First-principles data

| formula | symmetry | method | result | measured |
|---|---|---|---|---|
| CaIrSb2 | P4/nmm | r2SCAN | L* (CIELAB colour) 78; color coordinate a* -7; b* coordinate in CIELAB colour space 8; chroma C* 11 | - |
| intermetallic Ir2HfSn | P63/mmc | r2SCAN | plasma energy 4.45 eV; RMS Fermi velocity 4.67 ×10⁵ m/s; ρλ 13.0 ×10⁻¹⁶ Ω m²; ωp,min 3.61 eV; maximum plasma frequency 4.81 eV; ρλ along the most favorable axis 11.6 ×10⁻¹⁶ Ω m² | - |
| barium gold sulfide (BaAuS6) | P-1 | r2SCAN+rVV10 | G-modulus 17.5 GPa; Young modulus 43.5 GPa; negative ratio of transverse to axial strain 0.24; density 4.50 g cm⁻³; bulk modulus 24.5 GPa; universal elastic anisotropy index 2.4 | - |
| SrCoAsO6 | P312 | r2SCAN+U | effective mass of electrons 5.50 mₑ | - |
| SiO2 | Cmcm | r2SCAN | bulk modulus 93.5 GPa | SiO2 (amorphous): bulk modulus 36 GPa (293 K, vitreous silica aged at 1000 C) |
| RbAsSeO6 | P312 | r2SCAN shifted to the HSE06 gap | static index of refraction (electronic only) 1.75; ion-clamped dielectric constant 3.05; refractive index at a wavelength of 589 nm 1.77; double refraction at long wavelengths 0.074; 589 nm birefringence 0.082; Abbe value 45 | - |
| Pd2AgZn3 | P4/mmm | r2SCAN | avg. Bader vol. (Pd) 16.8 Å3; avg. Bader vol. (Ag) 17.7 Å3; avg. Bader vol. (Zn) 11.9 Å3 | - |
| tin sulfide (SnS) | P212121 | r2SCAN+rVV10 | B0 23 GPa | SnS (Pnma): bulk modulus 36.6 GPa (synchrotron powder XRD under pressure) |
| Ba2Y3Se6 | C2/m | r2SCAN+rVV10 | ΔEf -2.26 eV/atom | - |
| intermetallic Ba5AgAu2 | I4/mcm | r2SCAN | avg. Bader vol. (Ba) 36.3 Å3; avg. Bader vol. (Ag) 53.8 Å3; avg. Bader vol. (Au) 40.6 Å3 | - |
| calcium yttrium tin oxide (Ca2YSnO) | P4/mmm | r2SCAN | principal component of the electric field gradient at the tin site -1.34 ×10²¹ V/m²; tin electric field gradient (EFG) asymmetry parameter 0.00; principal component of the electric field gradient at the oxygen site 0.43 ×10²¹ V/m²; oxygen electric field gradient (EFG) asymmetry parameter 0.00; absolute value of the nuclear quadrupole coupling constant of oxygen 0.268 MHz; maximum oxygen nuclear quadrupole resonance (NQR) frequency 0.080 MHz | - |
| mercury cadmium fluoride (HgCdF5) | C2/c | r2SCAN | average Bader charge of Hg 1.64 e; average Bader charge of Cd 1.58 e; average Bader charge of F -0.64 e | - |
| GaSe2 | P-1 | r2SCAN+rVV10 | principal component of the electric field gradient at the gallium site -5.53 ×10²¹ V/m²; gallium electric field gradient (EFG) asymmetry parameter 0.51; absolute value of the nuclear quadrupole coupling constant of gallium 22.9 MHz; maximum gallium nuclear quadrupole resonance (NQR) frequency 11.9 MHz | - |
| La2SbS5 | Pbam | r2SCAN | plasma energy 1.89 eV; RMS Fermi velocity 3.90 ×10⁵ m/s; ρλ 59.0 ×10⁻¹⁶ Ω m²; ωp,min 1.23 eV; maximum plasma frequency 2.63 eV; ρλ along the most favorable axis 28.7 ×10⁻¹⁶ Ω m² | - |
| lanthanum bismuth manganese oxide (LaBi3Mn4O12) | Pm | r2SCAN+U | minimum manganese–oxygen bond distance d_min 1.92 Å; minimum bismuth–oxygen bond distance d_min 2.30 Å; minimum lanthanum–oxygen bond distance d_min 2.43 Å | - |
| hafnium vanadium fluoride (HfVF6) | Fm-3m | r2SCAN+U | separation of the two highest valence bands in the VBM spin channel 0.00 eV | - |